Cu3Ni3In2Sb2 (space group Pmm2) | LAK | density of states within about 0.2 eV of the Fermi level: 0.356 states/eV per atom
FeMnSSe (space group R3m, #160) | PBEsol (remark: doubtful) | density of states within about 0.2 eV of the Fermi level: 0.484 states/eV per atom | spin polarisation near the Fermi level: 46.33 %
CuInSn$_{2}$ (space group P-6m2, #187) | LDA (remark: doubtful) | density of states within about 0.2 eV of the Fermi level: 0.400 states/eV per atom
1T-TiSe2 (space group P-3m1), +3% biaxial strain in the (0001) plane, other dimensions held | PBE+D3(BJ) | density of states within about 0.2 eV of the Fermi level: 0.296 states/eV per atom | mean Fermi velocity: 3.485 10⁵ m/s | energy relative to the unstrained cell: 15.04 meV/atom | mean in-plane stress, positive in tension: 3.957 GPa
theta-NTa | LDA+SOC | density of states within about 0.2 eV of the Fermi level: 0.028 states/eV per atom
CaOsO2Se (space group P4/mmm) | PBE | density of states within about 0.2 eV of the Fermi level: 0.434 states/eV per atom
BiGeInTe$_{4}$ (space group I-4m2, #119) | PBEsol (remark: doubtful) | density of states within about 0.2 eV of the Fermi level: 0.302 states/eV per atom
Heusler Co2FeGe (space group Fm-3m) | PBEsol (remark: doubtful) | density of states within about 0.2 eV of the Fermi level: 0.827 states/eV per atom | spin polarisation near the Fermi level: -53.29 %
Co$_{2}$Rh$_{2}$Ru$_{2}$TaTi (space group Pmmm, #47), (001) in-plane biaxial strain of -1.2% | optB88-vdW | density of states within about 0.2 eV of the Fermi level: 1.024 states/eV per atom
NiZr (space group Pm-3m, #221) | PBEsol | density of states within about 0.2 eV of the Fermi level: 1.122 states/eV per atom | mean Fermi velocity: 4.443 10⁵ m/s
S$_{6}$TiVZr, two-dimensional structure | revPBE | density of states within about 0.2 eV of the Fermi level: 0.458 states/eV per atom | spin polarisation near the Fermi level: 70.59 % | largest spin moment on one atom: 0.860 μB
theta-CuGa2 (space group P4/mmm) | LDA | density of states within about 0.2 eV of the Fermi level: 0.240 states/eV per atom | mean Fermi velocity: 11.51 10⁵ m/s
orthorhombic NiGe (space group Pnma), +2% biaxial strain in the (001) plane | PBEsol | density of states within about 0.2 eV of the Fermi level: 0.283 states/eV per atom | energy relative to the unstrained cell: 6.451 meV/atom | mean in-plane stress, positive in tension: 4.071 GPa
AlGaNP (space group Pmm2, #25), (010) in-plane biaxial strain of -0.5% | rVV10 (remark: doubtful) | density of states within about 0.2 eV of the Fermi level: 0.035 states/eV per atom
Ba$_{2}$HfSe$_{6}$Sn (space group P4/mmm, #123), at p = 2.5 GPa | PBE | density of states within about 0.2 eV of the Fermi level: 0.454 states/eV per atom
beta-tin Ge (space group I4$_{1}$/amd, #141) | PBE | density of states within about 0.2 eV of the Fermi level: 0.412 states/eV per atom | mean Fermi velocity: 13.28 10⁵ m/s | shear modulus (Hill average): 35.61 GPa | Young's modulus (Hill average): 91.24 GPa | energy relative to the diamond structure: 220.7 meV/atom; vs experimental value: Ge (Fd-3m): shear modulus 55.3 GPa, Young's modulus 130 GPa
Cd$_{2}$Se$_{3}$Sn$_{2}$Te (space group Pmmm, #47), (001) in-plane biaxial strain of +2.25% | TPSS | density of states within about 0.2 eV of the Fermi level: 0.183 states/eV per atom
Pd$_{2}$Si (space group Fm-3m, #225) | PBE | density of states within about 0.2 eV of the Fermi level: 0.600 states/eV per atom | mean Fermi velocity: 5.552 10⁵ m/s
AgNiO4 (space group Amm2) | PBE+rVV10L | density of states within about 0.2 eV of the Fermi level: 0.503 states/eV per atom
Ta3WC2N2 (space group Cm), +2.4% biaxial strain in the (100) plane, other dimensions held | PBE | density of states within about 0.2 eV of the Fermi level: 0.420 states/eV per atom | energy relative to the unstrained cell: 30.05 meV/atom | mean in-plane stress, positive in tension: 17.37 GPa
MoN$_{2}$W (space group P-3m1, #164), sheared by +5.4% between the [0001] and [11-20] axes | PBEsol | density of states within about 0.2 eV of the Fermi level: 0.442 states/eV per atom | mean Fermi velocity: 7.219 10⁵ m/s | energy relative to the unstrained cell: 26.95 meV/atom | shear stress: 16.13 GPa
GeRu$_{2}$Si (space group P4/mmm, #123), (110) in-plane biaxial strain of -1% | PBE | density of states within about 0.2 eV of the Fermi level: 0.163 states/eV per atom | energy relative to the unstrained cell: 2.940 meV/atom | mean in-plane stress, positive in tension: -3.647 GPa
BrPW (space group P-6m2, #187) | r2SCAN | density of states within about 0.2 eV of the Fermi level: 0.910 states/eV per atom
BaCClHf (space group R3m, #160) | PW91 | density of states within about 0.2 eV of the Fermi level: 0.365 states/eV per atom | mean Fermi velocity: 4.938 10⁵ m/s
Ge$_{2}$PbSi (space group P-4m2, #115) | PBEsol (remark: doubtful) | density of states within about 0.2 eV of the Fermi level: 0.088 states/eV per atom
L11 CuPt (space group R-3m, #166) | PBEsol (remark: doubtful) | density of states within about 0.2 eV of the Fermi level: 0.450 states/eV per atom
CuIrNi (space group P3m1, #156) | PBEsol | density of states within about 0.2 eV of the Fermi level: 1.236 states/eV per atom | mean Fermi velocity: 2.692 10⁵ m/s | spin polarisation near the Fermi level: -14.52 % | largest spin moment on one atom: 0.447 μB
WC-type CTa | PBE+SOC | density of states within about 0.2 eV of the Fermi level: 0.797 states/eV per atom | mean Fermi velocity: 3.714 10⁵ m/s
B27 SiTi, ε_[001] = +2%, uniaxial | PBEsol | density of states within about 0.2 eV of the Fermi level: 0.336 states/eV per atom
Mn6ZnGe (space group P4/mmm) | PBEsol (remark: not the ground state) | density of states within about 0.2 eV of the Fermi level: 1.270 states/eV per atom | spin polarisation near the Fermi level: 39.51 % | largest spin moment on one atom: 1.979 μB
W3Ge2Si4 (space group C2/m), +4.5% shear strain between [001] and [010] | PBE | density of states within about 0.2 eV of the Fermi level: 0.144 states/eV per atom
EuHfKMoO$_{6}$ (space group F-43m, #216) | PBEsol (remark: doubtful) | density of states within about 0.2 eV of the Fermi level: 0.532 states/eV per atom | spin polarisation near the Fermi level: 49.75 %